DFT results

| compound | space group | system | method | remark | result | experimental value |
|---|---|---|---|---|---|---|
| Zn2Sn2Sb3P | C2 | - | PET-OMAD-S (machine-learned potential) | - | ΔHf -0.05 eV atom⁻¹ | - |
| ZrHgS2 | #166 | - | LAK | - | orientationally averaged effective hole mass (harmonic average) 0.993 mₑ | - |
| TaV3S4Se4 | #156 | - | r2SCAN+D3(BJ) | doubtful | ΔHf -0.96 eV atom⁻¹ | - |
| ordered SnS1.5Se0.5 | #46 | -3% (001) biaxial strain | PET-MAD-S 1.6 (machine-learned potential) | - | directionally averaged lattice thermal conductivity κL at 300 K 5.747 W/m·K; orientation-averaged phonon thermal conductivity at 300 K for isotopically pure material 5.865 W/m·K | - |
| Ni2BiPO7 | #8 | with the lattice vectors of Ni2VPO7 | HSE06 | - | calculated energy band gap 2.78 eV | - |
| antifluorite Mg2Si | - | +2.4% strain along [001], no Poisson relaxation | r2SCAN | - | lowest zone-center optical phonon frequency (negative if imaginary) 242.3 cm^-1 | - |
| Lu6TaO12 | R-3 | - | PBEsol | - | average volume per atom 12.6 Å^3/atom | - |
| SrAu2Ga | #12 | with the lattice vectors of SrCu2Ga | PET-OMAD-S (machine-learned potential) | - | lowest zone-center optical phonon frequency (negative if imaginary) 82.46 cm^-1 | - |
| Ag2In | #63 | - | HSE06 | - | average volume per atom 19.3 Å^3/atom | - |
| LiN3 | C2/m | - | r2SCAN | - | average volume per atom 10.7 Å^3/atom | - |
| MoS3 | #74 | - | GFN1-xTB (tight binding) | - | average DOS within approximately ±0.4 eV of the Fermi level 0.563 states/eV per atom | - |
| TiNbGe2Si2 | F222 | - | PBEsol | - | lowest zone-center optical phonon frequency (negative if imaginary) 126.8 cm^-1; electron-phonon coupling strength λ 0.207; electron mean free path (EMFP) at 300 K 17.17 nm | - |
| SO2 | #41 | at 2 GPa | r2SCAN+D3(BJ) | - | average volume per atom 15.3 Å^3/atom | SO2 (Aea2) at ambient pressure: volume = 18.45 Å³/atom (143 K, diffraction) |
| CsLaTl2I6 | #146 | with the lattice vectors of RbLaTl2I6 | revM06 | doubtful: it relaxed to a cell whose proportions differ from the given one's by over 8% | calculated energy band gap 5.46 eV | - |
| Bi4Sb2Se3 | #164 | - | PBEsol+D3(BJ) | - | calculated Eg (direct) 0.400 eV | - |
| Mg5ZnO6 | #164 | at 10 GPa | PBEsol | - | lowest zone-center optical phonon frequency (negative if imaginary) 109.5 cm^-1; directionally averaged lattice thermal conductivity κL at 300 K 22.69 W/m·K; lattice thermal conductivity perpendicular to the c axis at 300 K 27.50 W/m·K; c-axis lattice thermal conductivity at 300 K 13.07 W/m·K; orientation-averaged phonon thermal conductivity at 300 K for isotopically pure material 24.64 W/m·K | - |
| SrCuGe3 | I4mm | - | r2SCAN | - | average DOS within approximately ±0.2 eV of the Fermi level 0.209 states/eV per atom | - |
| MnAuGa | #194 | - | vdW-DF | - | average DOS within approximately ±0.2 eV of the Fermi level 0.560 states/eV per atom; spin polarization around the Fermi energy -46.46 %; maximum site-projected spin moment 3.628 μB | - |
| FeCu2Ga4 | #139 | -2% (100) biaxial strain | PBEsol | - | lowest zone-center optical phonon frequency (negative if imaginary) 61.58 cm^-1 | - |
| CuAuSn | #129 | - | r2SCAN | - | average volume per atom 19.4 Å^3/atom | - |
| InGeAsS | P3m1 | - | mBEEF | - | electron band mass 0.15 mₑ | - |
| ScPd2 | #70 | - | PBEsol | without LO-TO splitting | ω_max(Γ) 233 cm^-1 | - |
| ZrNi6Al | #123 | - | HSE06 | - | average DOS within approximately ±0.2 eV of the Fermi level 0.477 states/eV per atom | - |
| WB2 | #166 | - | MACE-MPA-0 (machine-learned potential) | - | average volume per atom 9.3 Å^3/atom | WB2 (P6/mmm): volume = 8.03 Å³/atom (diffraction) |
| ordered Hg0.75Zn0.25S0.5Te0.5 | #25 | - | PET-MAD-S 1.6 (machine-learned potential) | - | lowest zone-center optical phonon frequency (negative if imaginary) 16.93 cm^-1 | - |
| Li3SbS4 | #215 | - | M11-L | - | calculated Eg (direct) 1.478 eV | - |
| InAlBP3 | #31 | - | TASK | - | orientationally averaged effective hole mass (harmonic average) 0.277 mₑ | - |
| Li2RhSb | #216 | - | r2SCAN-L | - | calculated energy band gap 0.00 eV | - |
| Ba2ZrGeO6 | #225 | - | PBEsol | - | calculated energy band gap 3.84 eV | - |
| ordered W1.5Mo0.5Ru | #65 | - | MS0 | doubtful: it includes the strain energy of another functional's geometry | ΔHf 0.17 eV atom⁻¹ | - |
| BaAu2SiTe3Se | #1 | - | PBEsol | - | average volume per atom 29.8 Å^3/atom | - |
| Ba2GeO4 | #70 | - | AM05 | - | average volume per atom 18.6 Å^3/atom | - |